Se (elemental selenium) (#152) / PBEsol+D3(BJ) / volume: 22 Å³ per atom [experimental value: volume = 27.10 Å³/atom (diffraction)]
LiBaGaF6 (#163), +1% strain applied along the [0001] axis / DFT (PBE) / volume: 15 Å³ per atom
CdCuB4H16 (Cmm2) / DFT (PBEsol) / calculated band gap: 0.0 eV
PtCu2 (P-3m1), +1% biaxial strain in the (0001) plane / revPBE / density of states within about 0.2 eV of the Fermi level: 0.393 states/eV per atom / mean Fermi velocity: 7.771 10⁵ m/s / energy relative to the unstrained cell: 2.574 meV/atom / mean in-plane stress, positive in tension: 2.865 GPa
ReMn2Cu3Al6 (#12), +4.5% strain applied along the [001] axis / DFT (PBE) / volume: 14 Å³ per atom
Pt (platinum), at a pressure of 4 GPa / MEAM (force field) / volume: 15 Å³ per atom [experimental value: Pt (Fm-3m) at ambient pressure: volume = 15.08 Å³/atom (diffraction)]
Sr2ZrRuO6 (P4/mcc) / MS2 / net moment: 0.2 μB per atom
TiSiO4 (titanium orthosilicate) (#65), -2.25% strain applied along the [100] axis / GW (G0W0 from PBE) / calculated smallest direct gap: 2.738 eV
KCl (muriate of potash) / SevenNet-0+D3(BJ) (machine-learned potential) / bulk modulus: 21 GPa [experimental value: bulk modulus = 18.1 GPa (295 K, Voigt-Reuss-Hill average of measured elastic constants)]
BiTaO4 (bismuth orthotantalate) (#65) / DFT (PBEsol) / volume: 14 Å³ per atom [experimental value: BiTaO4 (Pnna): volume = 13.72 Å³/atom (diffraction)]
LaCo5 (#66), -3.6% strain applied along the [010] axis / DFT-LDA (remark: doubtful) / density of states within about 0.4 eV of the Fermi level: 1.532 states/eV per atom / spin polarisation near the Fermi level: -46.13 %
NiAs-type manganese monoselenide (#194), (0001) biaxial strain, ε = +2% / DFT (PBEsol) / largest spin moment on one atom: 3.878 μB / energy relative to the unstrained cell: 4.277 meV/atom / mean in-plane stress, positive in tension: 1.964 GPa